compound; symmetry; case; functional; remark; result; experiment
orthorhombic GaPd8Ge2; Immm, no. 71; Cd-for-Pd substitution (next to 2 Ga, 2 Ge and 7 Pd), 4.17% Cd doping; GGA-PBEsol; -; electronic density of states near the Fermi level (within about 0.4 eV) 0.319 states/eV per atom; -
orthorhombic Cr4ZnCuS8; F222, no. 22; neutral S interstitial, 28-site supercell; HSE; -; "electronic density of states near the Fermi level (within about 0.4 eV) 0.175 states/eV per atom; spin polarization near the Fermi level 64.03 %; net magnetic moment of the simulation cell (spin only) 22 μ_B; largest local magnetic moment (spin contribution) 2.888 μ_B"; -
Zr2Ti2VN5; I4mm; (110) surface, 8.7 Å film; HSE; -; workfunction 2.31 eV; -
Mg3Zn3Se4Te2; P3m1; As substituting for Te (site 1 of 2), 1 in 6; HSE; doubtful: the cells may be in different spin or electronic states, so their differences needn't come from the stated change; "computed largest energy gap near the Fermi level 1.756 eV; net magnetic moment of the simulation cell (spin only) 0.000 μ_B; largest local magnetic moment (spin contribution) 0.000 μ_B"; -
orthorhombic ZnPt3Sr2Ge4; C222, no. 21; In-for-Ge substitution (site 3 of 3), 1 out of 12; r²SCAN; -; electronic density of states near the Fermi level (within about 0.4 eV) 0.388 states/eV per atom; -
LaHfNO2; I212121; S substituting for N, 1 in 6; PET-OMat-S (machine-learned potential); -; substitution energy 0.83 eV; -
cubic Fe3Si; Fm-3m, no. 225; -; TM; -; net magnetic moment μ 1.21 μB per atom; net moment 1.2 μB/atom (roughly)
trigonal TiZr2Se6; P-31m, no. 162; ultrathin sheet, 1L; vdW-DF3-opt2; -; ionization potential (IP) 5.54 eV; -
In2GaAl3N6; Pm; neutral N interstitial, 24-atom cell; B3PW91; -; "computed largest energy gap near the Fermi level 2.091 eV; computed ε(lowest unoccupied) − ε(highest occupied) 2.091 eV; net magnetic moment of the simulation cell (spin only) 1 μ_B; largest local magnetic moment (spin contribution) 0.488 μ_B"; -
AgBiSb2Te4; I4/mmm; -; BLYP; -; electronic density of states near the Fermi level (within about 0.4 eV) 0.487 states/eV per atom; -
orthorhombic HfInCuSe4; Imma, no. 74; Mn-for-Cu substitution, 1 out of 4; r²SCAN; -; substitution energy -0.70 eV; -
Cd5Zn2Se7; R3m; Te substituting for Se (site 3 of 7), 1 in 21; r2SCAN+rVV10; doubtful: it includes the strain energy of another functional's geometry; substitution energy 0.37 eV; -
hexagonal InVTiC; P6_3mc, no. 186; -; r²SCAN; -; electronic density of states near the Fermi level (within about 0.2 eV) 0.599 states/eV per atom; -
orthorhombic GaAgS2 (010) surface; -; 11.9 Å slab; HSE; -; surface energy per unit area 0.36 J/m^2; -
trigonal Al6Cu3Mn (11-20) surface; P3m1, no. 156; 8.2 Å slab; HSE; -; net magnetic moment μ 0.36 μB per atom; -
orthorhombic RuLa2N3; Immm, no. 71; S-for-N substitution (next to 2 Ru), 1 out of 15; r²SCAN; -; "unit cell dimension a 3.725 Å; unit cell dimension b 3.909 Å; cell length c 13.21 Å; average nearest-neighbor distance at the 2-coordinate dopant site 2.284 Å; change in average atomic volume 4.026 %"; -